Computed values

Within MACE-MPA-0 (machine-learned potential), zirconium(IV) telluride (space group #227) is found to have an atomic volume of 33.1 Å^3/atom.
ordered Sc₀.₂₅Al₀.₇₅N (space group #156) (ε_biax = -2% in the (0001) plane) was studied in r2SCAN, where its atomic volume equals 11.1 Å^3/atom.
Within MS-PBEl, Pt₃YP (space group #99) is found to have an atomic volume of 17.1 Å^3/atom.
Zr₄Si₂CN (space group #164) (ε_biax = -1.5% in the (0001) plane) was studied in MACE-MPA-0 (machine-learned potential), where its atomic volume equals 15.7 Å^3/atom.
Within r2SCAN, SnGaInZnN₄ (space group #6) is found to have an atomic volume of 13.5 Å^3/atom.
inverse Heusler AlCoTi₂ was studied in PBEsol, where its atomic volume equals 13.9 Å^3/atom.
Within HSE06, Ag2Ga2GeO6 (space group C2/m) (at 9 GPa) is found to have an atomic volume of 11.6 Å^3/atom.
Within SCAN+rVV10, 6H-ZnS (space group P63mc) (at 1.5 GPa) is found to have an atomic volume of 18.9 Å^3/atom. Measurements on ZnS (16-layer polytype, P63mc) at ambient pressure find a volume of 19.78 Å³/atom (diffraction).
Within HSE06, Ni₂TiHfGe₄ (space group #99) is found to have an atomic volume of 15.1 Å^3/atom.
Zn₄BeSeTe₄ (space group #44) (ε_biax = +1.5% in the (100) plane) was studied in PBEsol, where its atomic volume equals 26.1 Å^3/atom.
SiBr4 (space group I-42m) was studied in HSE06+D3, where its atomic volume equals 37.6 Å^3/atom. As measured, SiBr4 (P21/c) has a volume of 33.91 Å³/atom (147 K, diffraction).
Within PBEsol, Al4P2AsSb (space group Amm2) (-0.75% biaxial strain in the (001) plane) is found to have an atomic volume of 22.9 Å^3/atom.
AlIn₂ (space group #140) was studied in HSE06, where its atomic volume equals 23.7 Å^3/atom.
2H-gold was studied in HSE06, where its atomic volume equals 17.6 Å^3/atom. In experiments on Au (P63/mmc), the volume is 17.77 Å³/atom (diffraction).
Within AM05, KAgGa2S4 (space group I-42m) is found to have an atomic volume of 23.6 Å^3/atom.
Within PET-OMat-S (machine-learned potential), In₃AlP₃Sb (space group #6) is found to have an atomic volume of 27.1 Å^3/atom.
TlK₂CsCl₄ (space group #10) (ε_biax = +2.4% in the (001) plane) was studied in HISS, where its atomic volume equals 35.4 Å^3/atom.
Within r²SCAN+SOC, Ga₆P₂AsSb₃ (space group #156) is found to have an atomic volume of 24.9 Å^3/atom.
La₂BaO₃ (space group #164) was studied in HSE06, where its atomic volume equals 18.0 Å^3/atom.
FeYSi (space group #129) was studied in PBEsol, where its atomic volume equals 17.1 Å^3/atom.
Within r2SCAN, Ga4AlP2As3 (space group R3m) (-3% biaxial strain in the (0001) plane) is found to have an atomic volume of 20.8 Å^3/atom.
SrGe₄Se₂S₃ (space group #71) was studied in vdW-DF2, where its atomic volume equals 25.6 Å^3/atom.
Zn₃HgSe₂Te₂ (space group #160) was studied in MACE-MPA-0 (machine-learned potential), where its atomic volume equals 28.4 Å^3/atom.
orthorhombic Cu2GeSe3 (space group Imm2) was studied in vdW-DF2, where its atomic volume equals 24.9 Å^3/atom. Measurements on Cu2GeSe3 (Cc) find a volume of 21.48 Å³/atom (293 K, diffraction).